DFT results

Crystal & Space group & observed & Functional & Result \\
\hline
Cr₂F₅ & C2/c, monoclinic & ordered moment 2.66 μB (for Cr, 2 K, neutron powder diffraction) & r2SCAN+rVV10 & largest atomic moment 3.02 μB; magnetisation 0.00 T; lead of parallel spins over the best other order -10 meV per magnetic atom \\
Fe₃Al & R3̄m, rhombohedral & Fe3Al (Fm-3m): ordered moment 1.46 μB (for Fe, Fe II site, average), saturation magnetisation 1.1 T (293 K) & r²SCAN & largest atomic moment 2.64 μB; magnetisation 1.74 T; size of the spin polarisation at Fermi level 3 %; lead of parallel spins over the best other order 117 meV per magnetic atom \\